Simulation summary

At the GGA-PBEsol level, triclinic Al4RbK3As4O2 (space group P1) shows a ΔE_mix vs. C2/m Rb2Al2As2O and C2/m K2Al2As2O of 1.873 meV per atom.
At the r2SCAN meta-GGA level, Au substituting for Zn (Au_Zn) in tetragonal Al2ZnCu4Ti (space group P4/mmm) (1 of 4 replaced) shows an a of 4.018 angstrom, a c lattice constant of 6.585 angstrom, a mean dopant-site bond length (CN = 12) of 2.702 angstrom and a relative change in volume per atom of 1.099 %.
According to r2SCAN+D3(BJ), Na substituting for Zr (Na_Zr) in monoclinic Zr2Ti4C5 (space group C2/m) (1 of 6 replaced) has a density of states N(E) averaged over approximately EF ± 0.4 eV of 0.360 states/eV per atom.
At the GGA-PBEsol level, trigonal Al3CuPd2 (space group P-3m1) shows a min. optical phonon freq. at Γ (imag. as negative) of 89.34 cm-1.
According to r2SCAN+SOC, Ag substituting for Rh (next to 10 Ir and 2 Rh) in Ir5Rh3 (space group Cmmm) (1 in 12) has a density of states N(E) averaged over approximately EF ± 0.4 eV of 1.061 states/eV per atom.
At the HSE06 hybrid DFT level, a trigonal Zn2MgO3(11-20) slab (space group P-3m1) (6.0-Å-thick slab) shows a computed VBM–CBM gap of 2.23 eV. Measurements on Zn2MgO3 (alloy, P63mc) find a band gap of 3.99 eV (film, optical transmission).
According to r2SCAN+D3(BJ), neutral antisite vanadium on the Se sublattice (site 2 of 3) in monoclinic VMo3S5Se3 (space group Pm) (24-atom simulation cell) (remark: doubtful) has a density of states N(E) averaged over approximately EF ± 0.4 eV of 0.172 states/eV per atom, a spin polarisation near the Fermi level of -5.85 %, a total magnetic moment per cell of 0.948 μB and a max. atomic spin moment ms of 1.782 μB.
According to HSE06 hybrid DFT, a neutral O vacancy in Ba2CrNbO6 (space group Fm-3m) (40-atom cell) (remark: not the ground state) has a computed energy gap between occupied and unoccupied states of 0.357 eV, a total magnetic moment per cell of 12 μB and a max. atomic spin moment ms of 3.076 μB.
According to r2SCAN meta-GGA, a (10-10) film of Hf2ZnC (about 8 Å thick (on the ordered crystal's own axes), with Sn for the outermost Zn) (remark: doubtful) has a density of states N(E) averaged over approximately EF ± 0.2 eV of 0.436 states/eV per atom.
At the BEEF-vdW level, the (001) surface of Mg2YGa4 (space group C2/c) (14.4 Å film) (remark: doubtful: it includes the strain energy of another functional's geometry) shows a surface formation energy of 0.90 J/m^2.
At the r2SCAN meta-GGA level, C substituting for B in CaBSi (space group P-6m2) (8.33% C) shows an a of 3.528 angstrom, a c lattice constant of 4.375 angstrom, a mean dopant-site bond length (CN = 3) of 1.980 angstrom and a relative change in volume per atom of -0.961 %.
At the HSE06 hybrid DFT level, tetragonal CuNi3 (space group P4/mmm) shows a density of states N(E) averaged over approximately EF ± 0.2 eV of 0.424 states/eV per atom, a spin polarisation near the Fermi level of -49.40 % and a max. atomic spin moment ms of 0.990 μB.
According to r2SCAN meta-GGA, the neutral Sr self-interstitial (Sr_i) in tetragonal GaZnAu2Sr (space group I-4m2) (25-atom simulation cell) has a maximum host-atom displacement Δr_max of 2.006 angstrom.
According to SevenNet-l3i5 (machine-learned potential), rhombohedral AlGa2Ni4Y (space group R-3m) has an elastic stiffness constant C44 of 32.55 GPa, a Poisson's ratio from the Hill-averaged bulk and shear moduli of 0.378, a longitudinal acoustic velocity (polycrystalline average) of 4.935 km/s, a polycrystalline transverse sound velocity of 2.183 km/s and a Debye temperature from elastic constants of 301.7 K.
At the r2SCAN meta-GGA level, a neutral Si vacancy defect (Vac_Si) (site 3 of 7) in monoclinic Sn3Ge2Si7 (space group Cm) (36-atom simulation cell) shows a density of states N(E) averaged over approximately EF ± 0.4 eV of 0.101 states/eV per atom.
According to DFT-LDA, a tetragonal Sn6Ru4Sc(001) slab (space group I-42m) (4.9-Å-thick slab) has a workfunction of 4.54 eV.
At the TASK level, orthorhombic Ga2AuBa (space group Cmcm) shows a density of states N(E) averaged over approximately EF ± 0.2 eV of 0.391 states/eV per atom.
At the HSE06 hybrid DFT level, the (100) surface of CuIrS2 (space group C2/m) (11.7 Å film) shows a computed smallest direct gap of 1.822 eV.
At the HSE06 hybrid DFT level, the (11-20) surface of SrCa2N2 (space group P-3m1) (9.8 Å film) shows a computed smallest direct gap of 1.343 eV.
According to r2SCAN+rVV10, AlB2-type MgB2 has a density of states N(E) averaged over approximately EF ± 0.4 eV of 0.205 states/eV per atom.
At the GGA-PBEsol level, the (11-20) surface of TaNiCu (space group P-6m2) (8.3 Å film) shows a density of states N(E) averaged over approximately EF ± 0.2 eV of 0.946 states/eV per atom.
At the r2SCAN+rVV10 level, the neutral O self-interstitial (O_i) in monoclinic ZrPbO3 (space group P21/c) (40-atom supercell, referenced to the pure elements) shows an energy of formation of 0.73 eV.
According to GGA-PBEsol, Nb substituting for Ti (Nb_Ti) (site 2 of 3) in monoclinic ZnRu6Ti5 (space group C2/m) (1 of 10 replaced) has a substitution energy of 0.54 eV.
At the GGA-PBEsol level, Al substituting for Ga (Al_Ga) in tetragonal Ga2S2Se (space group I41md) (1 of 12 replaced) shows a substitution energy of -0.82 eV.